When cubic SrTiO3 in Pm-3m (+2.4% biaxial strain in the (111) plane) is calculated with DD-r2SCANH, the theoretical smallest direct gap is 3.842 eV. Experimentally, unstrained SrTiO3 (cubic perovskite, Pm-3m) has a smallest direct gap of 3.77 eV (single crystal, 300 K, spectroscopic ellipsometry).

We ran HSE on Pt2SbN3 in #4 (remark: doubtful) and found that its theoretical smallest direct gap is 0.565 eV.

We ran r²SCAN on AuLaTe2 in #7 and found that its theoretical smallest direct gap is 1.810 eV.

We ran r²SCAN on ordered CdTe0.75Se0.25 in #215 (+0.8% biaxial strain parallel to (001)) and found that its theoretical smallest direct gap is 0.961 eV.

When C16H22O8 in P-1 (at 1 GPa) is calculated with HSE06+D3(BJ), the theoretical smallest direct gap is 3.923 eV and the hole mass (harmonic mean over directions) is 2.905 m_e.

When AgK5As2 in #166 is calculated with HSE, the theoretical smallest direct gap is 1.385 eV.

When Zn5CdSe2Te4 in #156 (in the MgZn5Se2Te4 lattice) is calculated with GGA-PBEsol, the theoretical smallest direct gap is 0.292 eV.

We ran HSE on silver aluminum disulfide in #156 (+3% [1-100]/[0001] shear strain) and found that its theoretical smallest direct gap is 2.928 eV, its hole mass (harmonic mean over directions) is 0.660 m_e, its energy relative to the unstrained cell is 1.163 meV/atom and its shear stress is 0.678 GPa. As measured, unstrained AgAlS2 (chalcopyrite, I-42d) has a band gap of 3.13 eV.